Calculated properties

Within AM05, Mg4SnZnO6 in P-3m1 is found to have a hole effective mass (harmonic mean over directions) of 1.615 mₑ. Within AM05, Al5P3As2 in C2 is found to have a computed minimum direct band gap of 1.823 eV. Within BEEF-vdW, trigonal Pd<sub>3</sub>TeSe<sub>5</sub> in P3m1, trigonal (lattice parameters set to Pt<sub>3</sub>TeSe<sub>5</sub> values) is found to have an average DOS within approximately ±0.2 eV of the Fermi level of 0.479 states/eV per atom. hexagonal ordered Mg<sub>0.5</sub>Zn<sub>0.5</sub>O in P-6m2, hexagonal (+0.8% strain applied along the [1-100] axis) was studied in LDA, where its computed minimum direct band gap equals 2.211 eV. In the lab, Mg0.5Zn0.5O (alloy, P63mc) shows a band gap of 4.5 eV (film). orthorhombic CdSnPAs in I2<sub>1</sub>2<sub>1</sub>2<sub>1</sub>, orthorhombic was studied in HSE12, where its computed minimum direct band gap equals 0.961 eV. Within DD-RSH-CAM, trigonal AlAsO<sub>4</sub> in P3<sub>1</sub>21, trigonal ((0001) biaxial strain, ε<sub>∥</sub> = +1.5%, ε<sub>⊥</sub> = 0) is found to have a computed bandgap energy of 9.42 eV. orthorhombic InGa<sub>5</sub>PAs<sub>5</sub> in Pmm2, orthorhombic was studied in r2SCAN, where its mass density equals 5.183 g/cm^3, its average nearest-neighbour interatomic distance equals 2.454 angstrom, its a-axis lattice constant equals 4.029 angstrom, its lattice parameter b equals 4.029 angstrom, its cell parameter along the c axis equals 17.15 angstrom and its average of the 4 shortest interatomic distances from the As site equals 2.485 angstrom. Within r2SCAN, NaAlTe2 in I4/mcm is found to have a mean clamped-ion dielectric constant of 6.437 and a directionally averaged long-wavelength refractive index of 2.537. Within PET-MAD-S 1.6 (machine-learned potential), monoclinic Y<sub>2</sub>AlInO<sub>6</sub> in Cm, monoclinic ((100) biaxial strain, ε<sub>∥</sub> = -3%, ε<sub>⊥</sub> = 0) is found to have an elastic strain energy of 29.50 meV atom⁻¹ and an avg. in-plane stress (+ = tension) of -13.16 GPa. Within MACE-MPA-0 (machine-learned potential), L12 FePd3 in Pm-3m (at 5 GPa) is found to have a min. optical phonon freq. at Γ (imag. as negative) of 140.2 cm-1. La2BiO2 in I4/mmm (-0.8% biaxial strain in the (001) plane) was studied in v2-sregTM, where its computed bandgap energy equals 0.00 eV. Within MACE-MPA-0 (machine-learned potential), cubic ZrWMo<sub>2</sub> in Fm-3m, cubic is found to have a V/N of 17.1 Å³ per atom. cubic TiAgCu<sub>2</sub> in Fm-3m, cubic was studied in PBEsol+SOC, where its average DOS within approximately ±0.2 eV of the Fermi level equals 0.765 states/eV per atom and its average Fermi velocity equals 3.362 10⁵ m/s. Within SevenNet-0 (machine-learned potential), rhombohedral CdB<sub>2</sub>GeO<sub>6</sub> in R-3, rhombohedral is found to have an elastic stiffness c44 of 38.34 GPa, a ν<sub>H</sub> of 0.304, a longitudinal wave velocity of the polycrystalline aggregate of 6.589 km s⁻¹, a shear sound speed (polycrystalline) of 3.493 km s⁻¹ and a Debye characteristic temperature from elastic data of 537.4 K. tetragonal Ga<sub>2</sub>Se<sub>3</sub> in I4<sub>1</sub>md, tetragonal was studied in LDA, where its formation enthalpy equals -0.52 eV per atom. As measured, Ga2Se3 (phase not stated) has a formation enthalpy of -406 kJ/mol, or -0.8416 eV/atom. orthorhombic B<sub>4</sub>PAsSb<sub>2</sub> in Amm2, orthorhombic (-0.75% (010) biaxial strain) was studied in r2SCAN, where its min. optical phonon freq. at Γ (imag. as negative) equals 101.3 cm-1, its orientation-averaged phonon thermal conductivity at 300 K equals 172.7 W m⁻¹ K⁻¹ and its Tr(κ<sub>L</sub>)/3 at 300 K with zero isotopic mass variance equals 208.9 W m⁻¹ K⁻¹. Within PET-OMAD-S (machine-learned potential), cubic Ba<sub>2</sub>AlSbO<sub>6</sub> in Fm-3m, cubic is found to have a longitudinal wave velocity of the polycrystalline aggregate of 6.455 km s⁻¹, a shear sound speed (polycrystalline) of 3.767 km s⁻¹ and a Debye characteristic temperature from elastic data of 534.1 K. Within PBEsol, tetragonal Cs<sub>2</sub>NaInBr<sub>2</sub>Cl<sub>4</sub> in I4/mmm, tetragonal is found to have a mean clamped-ion dielectric constant of 3.114, a directionally averaged long-wavelength refractive index of 1.765 and a Δn (n<sub>e</sub> − n<sub>o</sub>) of 0.031. tetragonal Zn<sub>3</sub>CoN in P4/mmm, tetragonal (+2% uniaxial deformation along [001], cell otherwise fixed) was studied in SevenNet-0 (machine-learned potential), where its elastic strain energy equals 3.765 meV atom⁻¹ and its uniaxial stress (tension positive) equals 4.827 GPa. Within r2SCAN, rhombohedral CsClF<sub>6</sub> in R-3m, rhombohedral (-1% strain applied along the [11-20] axis) (remark: doubtful: two programs disagree under PBEsol) is found to have a V/N of 17.9 Å³ per atom. Within HSE06, orthorhombic CrRh<sub>2</sub> in Cmcm, orthorhombic is found to have an average DOS within approximately ±0.2 eV of the Fermi level of 0.629 states/eV per atom. Within HSE06, AlB2-type YB2 in P6/mmm is found to have a computed bandgap energy of 0.00 eV. In experiments on it, the band gap is 0 eV (metallic, no gap). orthorhombic Mg<sub>3</sub>CdTe<sub>2</sub>S<sub>2</sub> in Cmm2, orthorhombic was studied in r2SCAN, where its average distance d<sub>avg</sub> from S to the 4 nearest atoms equals 2.527 angstrom. tetragonal HgGa<sub>2</sub>SnAs<sub>4</sub> in I-42m, tetragonal was studied in PBEsol, where its elastic stiffness c44 equals 41.47 GPa, its ν<sub>H</sub> equals 0.281, its longitudinal wave velocity of the polycrystalline aggregate equals 4.066 km s⁻¹, its shear sound speed (polycrystalline) equals 2.242 km s⁻¹ and its Debye characteristic temperature from elastic data equals 253.5 K. Within HSE03, rhombohedral FrFeF<sub>6</sub> in R-3m, rhombohedral (lattice parameters set to FrRuF<sub>6</sub> values) is found to have a total magnetic moment per atom of 0.38 μB/atom. Within MACE-MPA-0 (machine-learned potential), tetragonal BaMn<sub>2</sub>Bi<sub>2</sub> in I4/mmm, tetragonal (1.5 GPa) (remark: without LO-TO splitting) is found to have a highest phonon wavenumber at q = 0 (without LO–TO splitting) of 165 cm-1. rhombohedral Ga<sub>4</sub>NP<sub>2</sub>Bi in R3m, rhombohedral was studied in SevenNet-l3i5 (machine-learned potential) (remark: doubtful: it relaxed to a cell whose proportions differ from the given one's by over 8%), where its min. optical phonon freq. at Γ (imag. as negative) equals 19.32 cm-1. Within PBEsol, cubic ordered Mg<sub>0.75</sub>Zn<sub>0.25</sub>O in Pm-3m, cubic (+2% (001) biaxial strain) is found to have a V/N of 9.7 Å³ per atom. Within HISS, rhombohedral FrRuF<sub>6</sub> in R-3, rhombohedral is found to have a Hill-averaged shear modulus G<sub>H</sub> of 4.91 GPa, a Young's modulus (Voigt–Reuss–Hill average) of 11.70 GPa, an elastic stiffness c11 of 13.78 GPa, an elastic stiffness c12 of 0.80 GPa, an elastic stiffness c13 of 2.28 GPa and an elastic stiffness c33 of 20.17 GPa. tetragonal MgZr<sub>2</sub>Rh in P4mm, tetragonal was studied in PBEsol+DMFT, where its maximum long-time d-shell magnetic moment in the paramagnetic phase equals 0.041 μ_B, its max. instantaneous d moment equals 1.131 μ_B and its mass enhancement factor equals 1.017. Within r2SCAN, Sr2AlBiO6 in I4/m is found to have a V/N of 12.5 Å³ per atom. Within vdW-DF-cx, FrPtF6 in R-3m (-1% biaxial strain in the (0001) plane) is found to have an average DOS within approximately ±0.2 eV of the Fermi level of 1.602 states/eV per atom.